Within r2SCAN, MgMnGe (P4/nmm, tetragonal) is found to have a maximum on-site magnetic moment of 3.58 μB, a μ0M of 0.00 T, a modulus of the electron spin polarization P(EF) of 0.00 % and a lowest energy among non-FM spin configurations, referenced to FM of -150 meV per magnetic atom. Experimentally, MgMnGe (P4/nmm) has an ordered moment of 2.9 μB (powder, for Mn, 2 K, neutron diffraction).
SrLaFeRuO6 (P21, monoclinic) was studied in r2SCAN, where its maximum on-site magnetic moment equals 3.75 μB, its μ0M equals 0.00 T and its lowest energy among non-FM spin configurations, referenced to FM equals -67 meV per magnetic atom.
Within r2SCAN, antiperovskite Mn3NiN (Pm-3m) is found to have a maximum on-site magnetic moment of 3.08 μB, a μ0M of 0.00 T, a modulus of the electron spin polarization P(EF) of 0.00 % and a lowest energy among non-FM spin configurations, referenced to FM of -42 meV per magnetic atom.
Within r2SCAN, MgCr3S4 (C2/c, monoclinic) is found to have a maximum on-site magnetic moment of 3.36 μB, a μ0M of 0.00 T and a lowest energy among non-FM spin configurations, referenced to FM of -66 meV per magnetic atom.
LiFe2N2 (P-4m2, tetragonal) was studied in r2SCAN, where its maximum on-site magnetic moment equals 3.30 μB, its μ0M equals 0.00 T and its lowest energy among non-FM spin configurations, referenced to FM equals -389.8 meV per magnetic atom.
CuIn3O6 (Ia-3, cubic) was studied in r2SCAN, where its maximum on-site magnetic moment equals 0.99 μB, its μ0M equals 0.00 T and its lowest energy among non-FM spin configurations, referenced to FM equals -25 meV per magnetic atom.
SrScCoRuAg (P-1, triclinic) was studied in r2SCAN (remark: the magnetic order is undecided), where its maximum on-site magnetic moment equals 2.06 μB, its μ0M equals 0.22 T and its modulus of the electron spin polarization P(EF) equals 17 %.
Ca2YFeO5 (P63/mmc, hexagonal) was studied in r2SCAN, where its maximum on-site magnetic moment equals 3.69 μB, its μ0M equals 0.00 T and its lowest energy among non-FM spin configurations, referenced to FM equals -202.5 meV per magnetic atom.
Nd6TcO12 (R-3, rhombohedral) was studied in r2SCAN (remark: 4f moments left out; the magnetic order is undecided), where its maximum on-site magnetic moment equals 0.57 μB, its μ0M equals 0.04 T and its lowest energy among non-FM spin configurations, referenced to FM equals 1 meV per magnetic atom.
FeScRuO5 (Cmc21, orthorhombic) was studied in r2SCAN+U, where its maximum on-site magnetic moment equals 3.87 μB, its μ0M equals 0.00 T and its lowest energy among non-FM spin configurations, referenced to FM equals -73 meV per magnetic atom.
Mg3VO4 (P4/mmm, tetragonal) was studied in r2SCAN+U, where its maximum on-site magnetic moment equals 2.17 μB, its μ0M equals 0.00 T and its lowest energy among non-FM spin configurations, referenced to FM equals -205 meV per magnetic atom.
NbCo3P2 (P21/m) was studied in r2SCAN+rVV10, where its maximum on-site magnetic moment equals 1.29 μB, its μ0M equals 0.33 T, its modulus of the electron spin polarization P(EF) equals 2 % and its lowest energy among non-FM spin configurations, referenced to FM equals 11 meV per magnetic atom.